Computed values

| compound | space group | system | measured | functional | remark | result |
|---|---|---|---|---|---|---|
| SrAg5 | P6/mmm | +1.5% biaxial strain in the (11-20) plane | - | CHGNet 0.3.0 (machine-learned potential) | - | lowest zone-centre optic mode frequency (negative when imaginary) 22.77 cm⁻¹ |
| Pb4SbBiO | #107 | - | - | PBEsol | - | average volume per atom 28 Å³/atom |
| La2TiNbGe2 | P-4m2 | +1% biaxial strain in the (001) plane | - | PBEsol | - | average volume per atom 23 Å³/atom |
| Ta2V2CN3 | P3m1 | - | - | PBEsol | - | bulk modulus B0 336 GPa |
| B7P2Bi3Sb2 | #160 | pressurized to 5 GPa | - | SevenNet-l3i5 (machine-learned potential) | without LO-TO splitting | highest Γ-point phonon frequency 768 cm⁻¹ |
| SrAu2Si2 | #139 | - | - | rSCAN | doubtful: it includes the strain energy of another functional's geometry | heat of formation -0.5 eV per atom |
| inverse Heusler Mn2RuSn | #216 | ε_biax = -0.5% in the (111) plane | - | PBEsol | doubtful | magnetic moment 0.5 μ_B/atom |
| β-gallium oxide | #12 | -2.4% strain applied along the [100] axis | - | r2SCAN | - | energy difference ΔE with respect to the unstrained lattice 3.153 meV/atom; σ_uniaxial (tensile > 0) -3.733 GPa |
| rhombohedral Sb | R-3m | -0.5% biaxial strain in the (11-20) plane | unstrained Sb (R-3m): volume = 29.96 Å³/atom (4 K, diffraction) | r2SCAN | - | average volume per atom 31 Å³/atom |
| Mg4As2O | #139 | - | - | PBEsol | - | GH 48.67 GPa; isotropic Young's modulus in the Voigt–Reuss–Hill (VRH) scheme 121.4 GPa; C11 156.2 GPa; C12 28.37 GPa; C13 52.50 GPa |
| Rb2Sb2SSe3 | P1 | - | - | r²SCAN+D3(BJ) | - | hole effective mass (harmonic mean over directions) 1.952 mₑ |
| B1 scandium monosulfide | - | -2.25% strain applied along the [001] axis | unstrained ScS (Fm-3m): volume = 17.23 Å³/atom (diffraction) | PET-MAD-S 1.6 (machine-learned potential) | - | average volume per atom 17 Å³/atom |
| TaVGe | #129 | - | - | r2SCAN | - | lattice constant a 3.587 Å; length of lattice vector c 7.068 Å; calculated density 11.12 g/cc; mean nearest-neighbor separation 2.579 Å; average bond length from Ta to its 5 closest atoms 2.651 Å |
| Hf2SnS3Se3 | R3 | - | - | LDA | without LO-TO splitting | highest Γ-point phonon frequency 317 cm⁻¹ |
| CrGa2S4 | #164 | (0001)-plane biaxial strain: +1.5%, cell clamped out of plane | - | r²SCAN+rVV10 | - | lowest zone-centre optic mode frequency (negative when imaginary) -265.7 cm⁻¹ |
| aluminum phosphide | #136 | - | AlP (F-43m): band gap = 2.5 eV | evGW@r²SCAN | - | calculated bandgap 3.0 eV |
| Rb4Li4TeSe3 | #107 | - | - | HSE06 | - | calculated density 3.609 g/cc; mean nearest-neighbor separation 2.948 Å; lattice constant a 6.646 Å; length of lattice vector c 15.30 Å; average bond length from Te to its 4 closest atoms 2.847 Å; average bond length from Se to its 4 closest atoms 2.684 Å |
| CaLaCuGa | #216 | - | - | MS2 | - | average volume per atom 24 Å³/atom |
| KSc2F7 | #65 | - | - | r2SCAN | - | average volume per atom 14 Å³/atom |
| Ti6GeSi2 | #189 | - | - | r2SCAN | - | phonon-limited in-plane resistivity ρab at room temperature 103.9 uOhm cm; c-axis ρe-ph at room temperature 18.38 uOhm cm; electron-phonon coupling constant λ 0.328; conduction-electron mean free path at room temperature 5.744 nm |
| Zr3TaNi2 | #42 | - | - | EAM (force field) | - | GH 48.27 GPa; isotropic Young's modulus in the Voigt–Reuss–Hill (VRH) scheme 130.1 GPa; ν_VRH 0.347; longitudinal acoustic velocity (polycrystalline average) 4.728 km/s; transverse elastic wave velocity in the polycrystal 2.286 km/s; Debye temperature ΘD from the average sound velocity 296.7 K |
| Cu2MgSiSe2Te2 | #42 | - | - | PBEsol | - | transverse elastic wave velocity in the polycrystal 2.088 km/s; Debye temperature ΘD from the average sound velocity 241.0 K |
| β-cristobalite silica | #122 | ε_biax = +1.5% in the (100) plane | unstrained SiO2 (P3121): volume = 12.62 Å³/atom (diffraction) | HSE06 | - | average volume per atom 16 Å³/atom |
| CsScGeBr6 | P312 | at 4 GPa | - | r2SCAN | - | calculated minimum direct band gap 2.549 eV |